PBEsol gives LaCoPoO6 (space group P312) (remark: without LO-TO splitting) a highest phonon wavenumber at q = 0 (without LO–TO splitting) of 640 cm⁻¹.
r2SCAN+rVV10 predicts that CdSn2I6 (space group C2/m) (-1% uniaxial strain along [100]) (remark: without LO-TO splitting) has a highest phonon wavenumber at q = 0 (without LO–TO splitting) of 140 cm⁻¹.
PET-OMat-S (machine-learned potential) gives NbWSiC3 (space group P3m1) (-0.8% biaxial strain in the (10-10) plane) (remark: without LO-TO splitting) a highest phonon wavenumber at q = 0 (without LO–TO splitting) of 726 cm⁻¹.
HSE06 gives NbRu2Al (space group Fm-3m) (+0.5% biaxial strain in the (001) plane) (remark: without LO-TO splitting) a highest phonon wavenumber at q = 0 (without LO–TO splitting) of 312 cm⁻¹.
HSE06 gives In4GaP5 (space group I-4) (-4.5% [100] uniaxial strain, lateral dimensions fixed) (remark: without LO-TO splitting) a highest phonon wavenumber at q = 0 (without LO–TO splitting) of 382 cm⁻¹.
LDA gives Cu2Al2SSe3 (space group C2) (remark: without LO-TO splitting) a highest phonon wavenumber at q = 0 (without LO–TO splitting) of 426 cm⁻¹.
PET-OMAD-S (machine-learned potential) predicts that L12 TiRh3 (+3% uniaxial strain parallel to [001]) (remark: without LO-TO splitting) has a highest phonon wavenumber at q = 0 (without LO–TO splitting) of 220 cm⁻¹.
HSE06+D3 gives C2HgN2S2 (space group C2/m) (at 1.5 GPa) (remark: without LO-TO splitting) a highest phonon wavenumber at q = 0 (without LO–TO splitting) of 2233 cm⁻¹. In the lab, C2HgN2S2 (C2/m) at ambient pressure shows a highest zone-centre phonon of 2112 cm⁻¹ (Raman spectroscopy).
PBEsol gives Cu4Si (space group I4/m) (+2.25% [001] uniaxial strain, lateral dimensions fixed) (remark: without LO-TO splitting) a highest phonon wavenumber at q = 0 (without LO–TO splitting) of 270 cm⁻¹.
PBEsol predicts that kesterite Ag2ZnSiS4 (+0.8% uniaxial strain parallel to [110]) (remark: without LO-TO splitting) has a highest phonon wavenumber at q = 0 (without LO–TO splitting) of 487 cm⁻¹.
LDA predicts that Zn3SSe2 (space group I-4m2) (remark: without LO-TO splitting) has a highest phonon wavenumber at q = 0 (without LO–TO splitting) of 308 cm⁻¹.
PET-OMat-S (machine-learned potential) gives Ag2HgGeTe4 (space group I-42m) (remark: without LO-TO splitting) a highest phonon wavenumber at q = 0 (without LO–TO splitting) of 203 cm⁻¹.
PBEsol predicts that Ag2SiSe3 (space group P21/c) (-2.4% uniaxial strain along [010]) (remark: without LO-TO splitting) has a highest phonon wavenumber at q = 0 (without LO–TO splitting) of 447 cm⁻¹.
PET-MAD-S 1.6 (machine-learned potential) predicts that Cd5S3SeTe (space group Imm2) (remark: without LO-TO splitting) has a highest phonon wavenumber at q = 0 (without LO–TO splitting) of 272 cm⁻¹.
PBEsol predicts that In4Sb3Bi (space group P-43m) (+3% biaxial strain in the (001) plane) (remark: without LO-TO splitting) has a highest phonon wavenumber at q = 0 (without LO–TO splitting) of 161 cm⁻¹.
r²SCAN predicts that GeSi5 (space group C2/m) (in the unit cell of SnSi5) (remark: without LO-TO splitting) has a highest phonon wavenumber at q = 0 (without LO–TO splitting) of 464 cm⁻¹.
Hartree-Fock gives Cd4SSe3 (space group Pmn2_1) (remark: without LO-TO splitting) a highest phonon wavenumber at q = 0 (without LO–TO splitting) of 260 cm⁻¹.
PET-OMat-S+D3(BJ) (machine-learned potential) gives Cd3Zn5S5Se3 (space group P3m1) (remark: without LO-TO splitting) a highest phonon wavenumber at q = 0 (without LO–TO splitting) of 333 cm⁻¹.
r²SCAN gives Fe5Ni (space group P4/mmm) (-3% uniaxial strain parallel to [001]) (remark: not the ground state; without LO-TO splitting) a highest phonon wavenumber at q = 0 (without LO–TO splitting) of 307 cm⁻¹.
SevenNet-l3i5 (machine-learned potential) gives Fe2Ni3Au (space group P4/mmm) (remark: without LO-TO splitting) a highest phonon wavenumber at q = 0 (without LO–TO splitting) of 311 cm⁻¹.
PBEsol predicts that Ca3YAl8 (space group P3m1) (remark: without LO-TO splitting) has a highest phonon wavenumber at q = 0 (without LO–TO splitting) of 347 cm⁻¹.
BEEF-vdW gives ZrRu3Si2 (space group P6/mmm) (remark: without LO-TO splitting) a highest phonon wavenumber at q = 0 (without LO–TO splitting) of 468 cm⁻¹.
r²SCAN gives GaAl6Sb3As4 (space group C2/m) (remark: without LO-TO splitting) a highest phonon wavenumber at q = 0 (without LO–TO splitting) of 278 cm⁻¹.
PBEsol gives In4SbBi3 (space group P-43m) (remark: without LO-TO splitting) a highest phonon wavenumber at q = 0 (without LO–TO splitting) of 158 cm⁻¹.